Computed values

At the r²SCAN level, TaNbRu₂ (space group P4mm) shows an atomic volume of 16 Å³/atom. At the GGA-PBEsol level, La2RuAlO6 (space group P4/mmm) (at 16 GPa) shows an atomic volume of 11 Å³/atom. At the PBE+U level, AgFeZr₂F₁₁ (space group C2/m) shows an atomic volume of 16 Å³/atom. Experimentally, SiC (R3m) has a volume of 10.33 Å³/atom (diffraction). According to PET-MAD-S 1.6 (machine-learned potential), 4H-SiC (initialized in the P63mc phase) has an atomic volume of 10 Å³/atom. As measured, unstrained ZnGeN2 (Pna21) has a volume of 11.40 Å³/atom (diffraction). At the DFT-LDA level, ZnGeN2 (space group P3m1) (+2.25% biaxial strain in the (0001) plane) shows an atomic volume of 12 Å³/atom. According to GGA-PBEsol, MnGa₂O₄ (space group Fd3̄m) has an atomic volume of 11 Å³/atom. At the GFN1-xTB (tight binding) level, W₃MoS₈ (space group Imm2) (-1.5% axial strain in the [100] direction) shows an atomic volume of 17 Å³/atom. At the GGA-PBEsol level, MgNi₃O₄ (space group R3̄m) (under 6 GPa) shows an atomic volume of 9 Å³/atom. At the PET-OMat-S (machine-learned potential) level, InBN2 (space group P3m1) shows an atomic volume of 11 Å³/atom. At the rigid-ion Morse (force field) level, TiSi₃O₈ (space group P3m1) ((101̄0) in-plane biaxial strain of +4.5%) shows an atomic volume of 19 Å³/atom. According to GGA-PBE, Pt₃Bi₂Se₂ (space group I2₁3) (-1% axial strain in the [110] direction) has an atomic volume of 23 Å³/atom. According to MACE-MPA-0 (machine-learned potential), CoPd (space group Pm3̄m) has an atomic volume of 14 Å³/atom. According to PBE+D3(BJ), WMoS₃Te (space group P3m1) ((0001) in-plane biaxial strain of +3%) has an atomic volume of 20 Å³/atom. At the DFT-LDA level, Sr6PbSnO2 (space group P4/mmm) (+2% uniaxial strain along [100]) shows an atomic volume of 26 Å³/atom. According to SevenNet-0 (machine-learned potential), MgZnO₂ (space group Cm) has an atomic volume of 12 Å³/atom. At the GGA-PBEsol level, Li₄Hf₂SiGeO₁₀ (space group P4̄m2) shows an atomic volume of 11 Å³/atom.